Simulation summary

With r²SCAN, we obtain for Bi1 Gd1 Hf1 O2 (space group I4mm) a net magnetic moment of 0.00 μB per atom.
With r²SCANh, we obtain for Bi1 Cl2 La1 O2 (space group P2_1/m) a formation energy of -2.49 eV per atom.
Calculations on KLa2TaO6 (space group P21/c) with GGA-PBE yield a density of 6.02 g/cm³, an energy above competing phases of 22 meV/atom and a cohesive energy of 6.64 eV/atom.
With r²SCAN, we obtain for Au1 Y2 Zn1 (space group P4/mmm) (spin polarization neglected) a formation energy of -0.66 eV per atom.
Calculations on Lu(NO2)2Cl (space group Pmc21) (no spin) with r²SCAN yield a density of 3.57 g/cm³ and a cohesive energy of 4.50 eV/atom.
With r²SCAN+rVV10, we obtain for Cs2SrICl3 (space group Pnma) a density of 3.41 g/cm³, an energy above competing phases of 41 meV/atom and a cohesive energy of 3.68 eV/atom.
With r²SCAN+rVV10, we obtain for Cl1 I1 W1 (space group P-1) a calculated band gap of 1.94 eV.
With GGA-PBE, we obtain for Pt1 Rb2 Sb2 (space group Cmcm) a volume of 37.5 Å³ per atom.
Calculations on γ′-tetrairon mononitride with GGA-PBE yield a volume of 10.9 Å³ per atom. In the lab, Fe4N (P-43m) shows a volume of 10.89 Å³/atom (diffraction).
Calculations on Cs1 In1 Se6 Sn2 (space group P1) with r²SCAN yield a formation energy of -0.74 eV per atom.
With r²SCAN, we obtain for lunar caustic (AgNO3) (space group R3c) a density of 4.49 g/cm³ and a cohesive energy of 3.53 eV/atom. Experiment gives AgNO3 (Pbca) a density of 4.35 g/cm³ (298 K).
Calculations on Al2 Be3 Eu1 O7 (space group R3m) with r²SCAN+U, with Eu²⁺ and U = 5 eV yield a position of the lowest empty 4f level by r2SCAN+U of 12.8 eV and a position of the highest filled 4f level by r2SCAN+U of 2.2 eV.
Calculations on V3O5 (space group Cmc21) with HSE yield a band gap by HSE06 of 1.71 eV. In the lab, V3O5 (semiconducting low-temperature phase, P2/c) shows an optical gap of 0.62 eV (single crystal, 296 K, direct-transition plot, approximate, reflectance).
With r²SCAN, we obtain for ZrTi4CoSb2 (space group I4/mcm) a net magnetic moment of 0.37 μB per atom.
With r²SCAN+rVV10, we obtain for La1 Lu1 O4 Tl2 (space group P2/m) a formation energy of -2.59 eV per atom.
With r²SCAN+rVV10, we obtain for O4 Pb2 Th1 (space group I4/mmm) a volume of 17.6 Å³ per atom.